Simulation summary

| formula | symmetry | case | functional | remark | result | measured |
|---|---|---|---|---|---|---|
| rock-salt AgBr | - | - | r²SCAN | - | mass per unit volume 6.448 g/cm3; nearest-neighbor distance averaged over all atoms 2.892 Å; unit-cell parameter a 5.783 Å; average nearest-neighbor distance at the 6-coordinate Br site 2.892 Å | density = 6.47 g/cm³ (single crystal, 293 K), a = 5.78 Å (cubic) |
| cubic perovskite SrZrO$_{3}$ | - | - | HSE06 | - | calculated E$_{g}$ (direct) 5.200 eV | - |
| α-NaS | P$\bar{6}$2m, hexagonal | uniaxially strained by -2% along [1$\bar{1}$00] | PBE | - | volume 23 Å^3/atom | unstrained NaS (R-3m): volume = 26.23 Å³/atom (diffraction) |
| MgCd$_{4}$Se$_{5}$ | I$\bar{4}$m2, tetragonal | uniaxially strained by -1% along [110] | PET-OMAD-S (machine-learned potential) | - | E$_{strained}$ − E$_{unstrained}$ 0.187 meV atom⁻¹; longitudinal stress in uniaxial tension (+) or compression (−) -0.219 GPa | - |
| Pb2HfTiO6 | P4mm | -1% uniaxial strain along [001] | PBEsol | - | average transverse strain 0.250 % | - |
| MgTiOs$_{2}$C$_{4}$ | P4mm, tetragonal | - | LDA | doubtful: it includes the strain energy of another functional's geometry | formation energy from the elements 0.5 eV/atom | - |
| rock-salt GeS | Fm$\bar{3}$m, cubic | - | revPBE | - | volume 21 Å^3/atom | GeS (Pnma): volume = 20.54 Å³/atom (diffraction) |
| MgNi3O4 | R-3m | +1.2% biaxial strain in the (11-20) plane | PBEsol | - | ε$_{zz}$ (z normal to the (11$\bar{2}$0) plane) -1.044 % | - |
| Na$_{2}$BiSbO$_{6}$ | R3, rhombohedral | (0001)-plane biaxial strain: +2% | MACE-MPA-0 (machine-learned potential) | - | E$_{strained}$ − E$_{unstrained}$ 7.893 meV atom⁻¹; avg. in-plane stress (+ = tension) 4.317 GPa | - |
| SnGeSSe | R3m | - | LDA | - | bulk modulus B 52 GPa | - |
| ZnGaAlO$_{4}$ | Imma, orthorhombic | (001)-plane biaxial strain: -1.2% | SevenNet-l3i5 (machine-learned potential) | - | E$_{strained}$ − E$_{unstrained}$ 2.095 meV atom⁻¹; avg. in-plane stress (+ = tension) -2.757 GPa | - |
| Al$_{2}$BN$_{3}$ | - | free-standing 2D crystal, biaxial strain ε$_{∥}$ = -1% | PBE+D3 | without LO-TO splitting | ω$_{max}$(Γ) 1183 cm⁻¹ | - |
| BVSi$_{2}$ | R3m, rhombohedral | at 4 GPa | PBEsol | - | electronic DOS in a window of about ±0.2 eV centered on the Fermi energy 0.446 states/eV per atom; mean carrier speed at the Fermi energy 4.717 10⁵ m/s | - |
| Ag$_{3}$Cu$_{2}$In | P$\bar{6}$m2, hexagonal | (0001)-plane biaxial strain: -1.5% | PBE | - | ε$_{zz}$ (z normal to the (0001) plane) 1.006 % | - |
| SnSi3 | P-4m2 | - | MS2 | - | calculated E$_{gap}$ 0.6 eV | - |
| Ti2N2O | Cc | - | PBE | - | volume 11 Å^3/atom | - |
| CdZnO$_{2}$ | P3m1, trigonal | (0001)-plane biaxial strain: -1.2% | PBEsol | - | E$_{strained}$ − E$_{unstrained}$ 2.081 meV atom⁻¹; avg. in-plane stress (+ = tension) -1.695 GPa | - |
| Sn$_{3}$STe$_{2}$ | P$\bar{3}$m1, trigonal | - | r²SCAN | doubtful: it includes the strain energy of another functional's geometry | formation energy from the elements -0.3 eV/atom | - |
| Co$_{2}$Ni$_{3}$Si$_{10}$ | R$\bar{3}$m, rhombohedral | uniaxially strained by +0.5% along [0001] | PBEsol | - | electronic DOS in a window of about ±0.4 eV centered on the Fermi energy 0.188 states/eV per atom; E$_{strained}$ − E$_{unstrained}$ 0.250 meV atom⁻¹; longitudinal stress in uniaxial tension (+) or compression (−) 1.271 GPa | - |
| 15R-SiC | - | (0001)-plane biaxial strain: -1% | PBEsol | - | directionally averaged hole effective mass (harmonic mean) 0.721 mₑ; E$_{strained}$ − E$_{unstrained}$ 3.941 meV atom⁻¹; avg. in-plane stress (+ = tension) -6.222 GPa | unstrained SiC (alpha, wurtzite, P63mc): hole mass = 1 m_e (300 K) |
| OsTcO6 | P4/mmm | - | PET-OMat-S (machine-learned potential) | - | bulk modulus B 217 GPa | - |
| CdNiO2 | P3m1 | - | PBE | - | electronic DOS in a window of about ±0.2 eV centered on the Fermi energy 0.475 states/eV per atom; mean carrier speed at the Fermi energy 1.821 10⁵ m/s; spin polarization near the Fermi level -94.25 %; largest local spin magnetic moment μ$_{spin}$ 1.579 μB | - |
| NbReS$_{2}$Se$_{2}$ | P$\bar{6}$m2, hexagonal | - | r2SCAN+D3(BJ) | - | electronic DOS in a window of about ±0.2 eV centered on the Fermi energy 0.675 states/eV per atom | - |
| Cd$_{2}$BiCl | R3m, rhombohedral | - | HSE06 | - | calculated E$_{gap}$ 0.0 eV | - |